{"formula": "SnGeSe2", "sg": "Pmn2_1, #31", "xc": "r2SCAN+rVV10", "calculated lowest direct bandgap [eV]": 1.14, "calculated band gap in the presence of spin-orbit coupling [eV]": 0.72}
{"formula": "TiO2", "sg": "I4/mmm", "xc": "HSE06", "calculated lowest direct bandgap [eV]": 3.85, "calculated band gap in the presence of spin-orbit coupling [eV]": 3.11, "lab value": "TiO2 (anatase, I41/amd): smallest direct gap 3.5 eV, band gap 3.3 eV (powder, UV-vis diffuse reflectance)"}
{"formula": "trigonal tellurium", "sg": "P3_121, #152", "xc": "HSE06", "calculated lowest direct bandgap [eV]": 0.64, "calculated band gap in the presence of spin-orbit coupling [eV]": 0.38, "calculated SOC-corrected minimum direct gap [eV]": 0.38, "lab value": "band gap 0.33 eV (0 K)"}
{"formula": "Cs6O2Te", "sg": "P31m", "xc": "HSE06", "calculated lowest direct bandgap [eV]": 2.53, "calculated band gap in the presence of spin-orbit coupling [eV]": 2.36, "calculated SOC-corrected minimum direct gap [eV]": 2.39}
{"formula": "Rb3NpPu2Se6 (rubidium neptunium plutonium selenide)", "sg": "C2/m, #12", "xc": "HSE06", "calculated lowest direct bandgap [eV]": 1.99}
{"formula": "NH4(HF)3F", "sg": "R3c, #161", "xc": "r2SCAN+rVV10", "calculated lowest direct bandgap [eV]": 8.23}
{"formula": "K2Y2US6", "sg": "C2/m", "xc": "HSE06", "calculated lowest direct bandgap [eV]": 2.76}
{"formula": "C24H26N2O2Si2", "sg": "P-1, #2", "xc": "HSE06", "calculated lowest direct bandgap [eV]": 3.36, "calculated band gap in the presence of spin-orbit coupling [eV]": 3.15}
{"formula": "FrPt2S3 (francium platinum sulfide)", "sg": "R-3m, #166", "xc": "HSE06", "calculated lowest direct bandgap [eV]": 2.21, "calculated band gap in the presence of spin-orbit coupling [eV]": 2.09, "calculated SOC-corrected minimum direct gap [eV]": 2.09}
{"formula": "NaTlPb2Cl6 (sodium thallium lead chloride)", "sg": "R3, #146", "xc": "HSE06", "calculated lowest direct bandgap [eV]": 4.32, "calculated band gap in the presence of spin-orbit coupling [eV]": 3.16, "calculated SOC-corrected minimum direct gap [eV]": 3.22}
{"formula": "TlNiUS3", "sg": "Cmcm", "xc": "HSE06", "calculated lowest direct bandgap [eV]": 1.87}
{"formula": "EuYF5", "sg": "C2/c", "xc": "HSE06", "calculated lowest direct bandgap [eV]": 3.66}
{"formula": "RaCaOsO6", "sg": "P312", "xc": "r2SCAN", "calculated lowest direct bandgap [eV]": 1.49, "calculated band gap in the presence of spin-orbit coupling [eV]": 1.40}
{"formula": "KLiAg2I4 (potassium lithium silver iodide)", "sg": "I222, #23", "xc": "HSE06", "calculated lowest direct bandgap [eV]": 3.39, "calculated band gap in the presence of spin-orbit coupling [eV]": 2.25, "calculated SOC-corrected minimum direct gap [eV]": 3.23}
{"formula": "CaPaO2N", "sg": "I4/mcm, #140", "xc": "HSE06", "calculated lowest direct bandgap [eV]": 3.56, "calculated band gap in the presence of spin-orbit coupling [eV]": 3.18, "calculated SOC-corrected minimum direct gap [eV]": 3.36}
{"formula": "Cs2NbIBr5", "sg": "I4mm, #107", "xc": "HSE06", "calculated lowest direct bandgap [eV]": 1.20}
{"formula": "RbC2N3", "sg": "P21/c", "xc": "HSE06", "calculated lowest direct bandgap [eV]": 5.15, "calculated band gap in the presence of spin-orbit coupling [eV]": 4.95}
{"formula": "CsK2Mg2F7", "sg": "I4/mmm", "xc": "HSE06", "calculated lowest direct bandgap [eV]": 8.85, "calculated band gap in the presence of spin-orbit coupling [eV]": 8.47, "calculated SOC-corrected minimum direct gap [eV]": 8.66}
{"formula": "C14H17N5OS2Zn", "sg": "P-1, #2", "xc": "r2SCAN+rVV10", "calculated lowest direct bandgap [eV]": 2.39}
{"formula": "Na4OsO5 (sodium osmium oxide)", "sg": "I4, #79", "xc": "HSE06", "calculated lowest direct bandgap [eV]": 1.68}
{"formula": "lithium hexafluorogallate (Li3GaF6)", "sg": "C2/c, #15", "xc": "HSE06", "calculated lowest direct bandgap [eV]": 9.14, "calculated band gap in the presence of spin-orbit coupling [eV]": 9.14}
{"formula": "La2Ti3O9", "sg": "P-1", "xc": "HSE06", "calculated lowest direct bandgap [eV]": 4.25, "calculated band gap in the presence of spin-orbit coupling [eV]": 4.23}
{"formula": "ScRuIrSi (scandium ruthenium iridium silicide)", "sg": "F-43m, #216", "xc": "HSE06", "calculated lowest direct bandgap [eV]": 0.38, "calculated band gap in the presence of spin-orbit coupling [eV]": 0.16, "calculated SOC-corrected minimum direct gap [eV]": 0.20}
{"formula": "BaCu4VO(PO4)4", "sg": "P42_12, #90", "xc": "HSE06", "calculated lowest direct bandgap [eV]": 3.36}